DFT results

MgSiO3 (space group C2/m) / rigid-ion Morse (force field) / V/N 10.2 Å^3/atom [observed: MgSiO3 (Pbca): volume 10.42 Å³/atom (diffraction)]
monoclinic Al₆PSb₂As₃ (space group Pm) / r²SCAN / V/N 24.5 Å^3/atom
tetragonal ordered Ga₀.₈Al₀.₂P₀.₄As₀.₆ (space group I-4m2) / r²SCAN / V/N 21.7 Å^3/atom
diamond cubic Si (space group Fd-3m) / PBEsol / V/N 20.1 Å^3/atom [observed: volume 20.02 Å³/atom (298 K, diffraction)]
tetragonal La₂AuCuAl₆ (space group P4mm) / vdW-DF-cx / V/N 20.1 Å^3/atom
hexagonal GaVC₂ (space group P6₃mc) / PET-OMAD-S (machine-learned potential) / V/N 11.8 Å^3/atom
wolframite-type ScTaO₄ (space group P2/c) / MACE-MPA-0 (machine-learned potential) / V/N 12.0 Å^3/atom
orthorhombic FeSb₂ (space group Pnnm) / PBE / V/N 20.7 Å^3/atom [observed: volume 20.32 Å³/atom (diffraction)]